{"formula": "CsRbAgInBr6", "sg": "F-43m", "xc": "PBEsol", "atomic volume [Å³/atom]": 32.2}
{"formula": "ScAl2N3", "sg": "P63mc", "xc": "PBEsol", "atomic volume [Å³/atom]": 11.6}
{"formula": "O3-NaTiO2", "xc": "MACE-MPA-0 (machine-learned potential)", "atomic volume [Å³/atom]": 10.9}
{"formula": "stannous fluoride (SnF2)", "sg": "P41212", "case": "starting from the P212121 structure", "experimental value": "SnF2 (P212121): volume 18.11 Å³/atom (diffraction)", "xc": "PET-OMAD-S (machine-learned potential)", "atomic volume [Å³/atom]": 17.5}
{"formula": "SnGe", "sg": "F-43m", "xc": "PET-MAD-S 1.6 (machine-learned potential)", "atomic volume [Å³/atom]": 29.1}
{"formula": "Ga2Al2SbAs3", "sg": "Fmm2", "case": "external pressure of 4 GPa", "xc": "PBEsol", "atomic volume [Å³/atom]": 23.0}
{"formula": "WPdGe", "sg": "P4/nmm", "xc": "PBEsol", "atomic volume [Å³/atom]": 15.8}
{"formula": "GaScAl2O6", "sg": "Imm2", "xc": "MACE-MPA-0 (machine-learned potential)", "atomic volume [Å³/atom]": 9.6}
{"formula": "HgZnSSe", "sg": "P3m1", "xc": "MACE-MPA-0 (machine-learned potential)", "atomic volume [Å³/atom]": 25.3}
{"formula": "BeSnAs2", "sg": "R3m", "xc": "PBE", "atomic volume [Å³/atom]": 23.0}
{"formula": "BaCaTi2O6", "sg": "P4/mmm", "xc": "PET-MAD-S 1.6 (machine-learned potential)", "atomic volume [Å³/atom]": 12.1}
{"formula": "Ge4S5TeSe2", "sg": "Cm", "xc": "PBEsol", "atomic volume [Å³/atom]": 21.0}
{"formula": "In6Sb5N", "sg": "P31m", "case": "under biaxial strain of -3.6% in the (0001) plane", "xc": "PET-OMAD-S (machine-learned potential)", "atomic volume [Å³/atom]": 28.9}
{"formula": "ZrMoN2", "sg": "P-6m2", "xc": "MACE-MPA-0 (machine-learned potential)", "atomic volume [Å³/atom]": 11.5}
{"formula": "Cs4Au6S5", "sg": "P31m", "case": "-0.5% uniaxial strain along [11-20]", "experimental value": "unstrained Cs4Au6S5 (P31m): volume 32.04 Å³/atom (diffraction)", "xc": "PET-OMat-S+D3(BJ) (machine-learned potential)", "atomic volume [Å³/atom]": 32.1}
{"formula": "SrPbTi2O6", "sg": "I-42m", "xc": "PBEsol", "atomic volume [Å³/atom]": 11.9}
{"formula": "La2AuZn", "sg": "P4/mmm", "case": "under biaxial strain of +1.6% in the (001) plane", "xc": "PBE", "atomic volume [Å³/atom]": 27.3}
{"formula": "lead metasilicate (PbSiO3)", "sg": "R32", "experimental value": "PbSiO3 (P2/c): volume 14.79 Å³/atom (diffraction)", "xc": "revPBE", "atomic volume [Å³/atom]": 12.4}
{"formula": "dhcp aluminum", "case": "under biaxial strain of +3% in the (0001) plane", "experimental value": "unstrained Al (Fm-3m): volume 16.41 Å³/atom (diffraction)", "xc": "PBEsol", "atomic volume [Å³/atom]": 16.6}
{"formula": "FePtCo6", "sg": "P4/mmm", "xc": "EAM (force field)", "atomic volume [Å³/atom]": 11.5}
{"formula": "Si3Ge5", "sg": "Cm", "case": "under biaxial strain of +0.5% in the (001) plane", "xc": "Tersoff (force field)", "atomic volume [Å³/atom]": 21.8}
{"formula": "ScFe6Al6", "sg": "Immm", "xc": "PBE", "atomic volume [Å³/atom]": 13.7}
{"formula": "Na2Pd3Se4", "sg": "Fddd", "xc": "RPBE", "atomic volume [Å³/atom]": 25.0}
{"formula": "L11 NiCu", "xc": "MEAM (force field)", "atomic volume [Å³/atom]": 11.3}